Computed values

According to PBE+D3(BJ), In₄P₂AsSb in P4̄m2 (-1.5% (001) biaxial strain) has a theoretical band gap of 0.00 eV.
At the GW (G₀W₀@PBE) level, β-Zn₂V₂O₇ ([100] axis strained uniaxially by -2.4%) shows a theoretical band gap of 3.58 eV.
At the rev-vdW-DF2 level, NbMoS₃Se in P3m1 (at 1.5 GPa) shows a theoretical band gap of 0.00 eV.
When Cd0.5Zn0.5S0.5Se0.5 (wurtzite, P63mc) is measured, the band gap is 2.45 eV (film, 300 K, optical transmission). According to HSE06@PBE, CdZnSSe in P3m1 ([0001] axis strained uniaxially by -2.4%) has a theoretical band gap of 1.66 eV.
In the lab, PtSb2 (pyrite, Pa-3) shows a band gap of 0.1 eV (indirect, optical absorption). At the optB86b-vdW level, PtSb2 in P-3m1 shows a theoretical band gap of 0.00 eV.
At the optB88-vdW level, PtSiCSn in P3m1 ((0001) in-plane biaxial strain of +1.5%, no out-of-plane cell relaxation) shows a theoretical band gap of 0.00 eV.
According to rVV10, Mo₂S₃Te in P3m1 has a theoretical band gap of 0.16 eV.
At the r2SCAN+SOC level, BiInAsSb in R3m (cell parameters taken from BiAlAsSb) shows a theoretical band gap of 0.00 eV.
According to GGA-PBEsol, YSc in P6̄m2 (-2.4% (0001) biaxial strain) has a theoretical band gap of 0.00 eV.
At the GW (G₀W₀@LDA) level, antifluorite Rb₂Se in Fm3̄m shows a theoretical band gap of 3.10 eV.
At the rev-vdW-DF2 level, Ge4SSeTe2 in Pm (+2.25% shear strain between [100] and [010]) shows a theoretical band gap of 0.29 eV.
At the r²SCAN level, Ta₃Nb₃Al₄ in Amm2 (cell parameters taken from Ta₃Nb₃Ga₄) shows a theoretical band gap of 0.00 eV.
In the lab, MoWS2Se2 (alloy, P63/mmc) shows an optical gap of 1.74 eV (nanostructure, UV-Vis absorbance). According to GW (G₀W₀@PBE), MoWS₂Se₂ in P6̄m2 (remark: doubtful) has a theoretical band gap of 0.91 eV.
According to optB88-vdW, Sr₂HfSnO₆ in C2/m has a theoretical band gap of 3.58 eV.
According to optB88-vdW, LuHgSn in F-43m has a theoretical band gap of 0.00 eV.
At the DFT-LDA level, a sheet of GeSb2Se4 (+3.6% biaxial strain in its plane) shows a theoretical band gap of 0.00 eV.
Experiment gives unstrained CaS (NaCl type, Fm-3m) a band gap of 4.43 eV (single crystal, 2 K, indirect, X conduction band to Gamma valence band). According to r²SCAN, CaS in Fm3̄m (cell parameters taken from SrS) has a theoretical band gap of 3.12 eV.
Measurements on In (phase not stated) find a band gap of 0 eV (a metal, no gap). According to r²SCAN, In in R-3m has a theoretical band gap of 0.00 eV.
When HfO2 (monoclinic, P21/c) is measured, the band gap is 5.8 eV. According to RPBE, anatase HfO₂ has a theoretical band gap of 4.47 eV.
According to HSE, LiAg₃O₂ in R3̄m has a theoretical band gap of 1.89 eV.
According to PW91, Ga₂Si₂O₇ in C2/c (cell parameters taken from Al₂Si₂O₇) has a theoretical band gap of 4.39 eV.
As measured, In0.5Ga0.5N (alloy, wurtzite, P63mc) has a band gap of 1.75 eV (film, 295 K, optical absorption). At the GGA-PBE level, GaInN2 in P4/mmm (on the lattice of GaScN2) shows a theoretical band gap of 0.00 eV.
According to DFT-LDA, Mo₄S₇Se in Pm ((001) in-plane biaxial strain of -4.5%, no out-of-plane cell relaxation) has a theoretical band gap of 0.73 eV.
In the lab, NaCl (Fm-3m) shows a band gap of 8.77 eV (direct). At the HSE06@PBE level, NaCl shows a theoretical band gap of 6.48 eV.